With PBEsol, we obtain for Nb2CN (No. 123) (+1% (001) biaxial strain) a volume of 11 Å³/atom.
Calculations on SrTaNb2O6 (No. 38) with LDA yield a volume of 12 Å³/atom.
With LDA, we obtain for A15 vanadium-gallium a volume of 13 Å³/atom.
Calculations on Cs3Rb (Fm-3m) (+1% biaxial strain in the (111) plane) with PBE yield a volume of 110 Å³/atom.
With PBEsol, we obtain for MnFePd3Co3 (No. 10) (+4.5% (010) biaxial strain) a volume of 13 Å³/atom.
Calculations on TiSiC2 (No. 186) with PET-OMAD-S (machine-learned potential) yield a volume of 12 Å³/atom.
With PBEsol, we obtain for PbCdSeTe (No. 160) (at 6 GPa) a volume of 25 Å³/atom.
Calculations on ZrSi4C5 (No. 160) with GFN1-xTB (tight binding) yield a volume of 12 Å³/atom.
With r2SCAN, we obtain for hexagonal Laves phase ScOs2 (+0.5% strain applied along the [1-100] axis) a volume of 17 Å³/atom.
Experiment gives unstrained LaAlO3 (R-3c) a volume of 11.05 Å³/atom (diffraction). With PBEsol, we obtain for rhombohedral perovskite lanthanum aluminum oxide (+1% strain applied along the [0001] axis) a volume of 11 Å³/atom.
Experimentally, unstrained SrRuO3 (Pnma) has a volume of 12.08 Å³/atom (diffraction). Calculations on orthorhombic perovskite SRO (+2.4% (100) biaxial strain) with PBEsol yield a volume of 12 Å³/atom.
Calculations on GaAl3P3As (Cm) (+1% biaxial strain in the (001) plane) with GFN1-xTB (tight binding) yield a volume of 22 Å³/atom.
With PBE, we obtain for Y2Zr3Al3 (No. 38) a volume of 23 Å³/atom.
With PBE+D3(BJ), we obtain for BeMg (No. 187) (at 8 GPa) a volume of 13 Å³/atom.
Calculations on ordered W0.5Mo0.5Ge0.75Si1.25 (No. 6) with PBEsol yield a volume of 14 Å³/atom.
Calculations on NaAg4Sb2 (R-3m) with PET-OMat-S (machine-learned potential) yield a volume of 23 Å³/atom.